crystal; space group; case; theory; remark; electron affinity [eV]; experimental value
GaAl3N4; P3m1; (11-20) surface, 6.3 Å film; PBE+D4; -; 3.30; -
hexagonal lead(II) sulfide (10-10); P6_3mc; 14.2-Å-thick slab; DFT (LDA); -; 4.63; PbS (Fm-3m): electron affinity = 4.6 eV (300 K)
rhombohedral In2GaAl2As5 (11-20); R3m; 8.3-Å-thick slab; PBEsol+D3(BJ); -; 3.94; -
low-cristobalite gallium phosphate (1 1 0); -; 9.7-Å-thick slab; HSE06@PBE; -; 3.44; -
wurtzite aluminum antimonide (11-20); -; 10.9-Å-thick slab; DFT-r2SCAN; -; 3.79; AlSb (zincblende, F-43m): electron affinity = 3.65 eV
Sr3As4; Fdd2; (010) surface, 13.3 Å film; SCAN; -; 2.65; -
trigonal GaAlN2 (11-20); P3m1; 6.3-Å-thick slab; DFT-PBE; -; 3.54; -
tetragonal SnPbS2 (1 1 0); P4/mmm; 5.9-Å-thick slab; LAK; -; 2.66; -
monoclinic WMo3O12; Cm; two-dimensional crystal, 1 ML; DFT (LDA); doubtful; 7.74; -
3C-silicon carbide (1 1 0); -; H-terminated 9.3 Å slab; vdW-DF; -; 3.06; -
zincblende zinc sulphide (1 1 0); F-43m; 5.7-Å-thick slab; HSE06+D3(BJ); -; 3.29; electron affinity = 3.8 eV ((110) face, photoemission ionisation energy minus band gap)
cubic Ag2O; Pn-3m; (111) surface, 10.9 Å film; RPBE; -; 4.31; -
GaAlO3; R-3; (10-11) surface, 16.3 Å film; DFT (LDA); -; 4.91; -
orthorhombic BaHfTe3 (1 0 0); Pnma; 4.0-Å-thick slab; PBE0@PBE; -; 3.47; -
1T-hafnium diselenide; P-3m1; two-dimensional crystal, 3-layer stack; DFT (LDA); -; 5.37; -
ferroelectric lithium niobate (11-20); R3c; 10.3-Å-thick slab; DFT-PBE; -; 3.75; LiNbO3 (R3c): electron affinity = 1.5 eV
1T-HfS2; P-3m1; sheet, 2 layers; LAK; -; 4.99; -
β-GaSe; P63/mmc; sheet, 2 layers; PBE+D4; -; 3.93; GaSe (phase not stated): electron affinity = 3.35 eV
trigonal Cd2PI (11-20); P3m1; 4.3-Å-thick slab; HSE06@PBE; -; 3.12; -
rhombohedral InGaTe2 (11-20); R-3m; 4.2-Å-thick slab; DFT-PBE; -; 4.69; -
wurtzite indium nitride (11-20); P6_3mc; 7.1-Å-thick slab; DFT-PBEsol; -; 4.88; InN (P63mc): electron affinity = 5.8 eV (approximate value)
SiSn; Cm; (010) surface, 8.4 Å film, hydrogen-capped; DFT-r2SCAN; -; 3.51; -
HfSSe; Cm; sheet, 2 layers; PBE+D3(BJ); -; 5.07; -
PbSeO3; P21/m; (001) surface, 12.8 Å film; HSE06@PBE; -; 2.30; -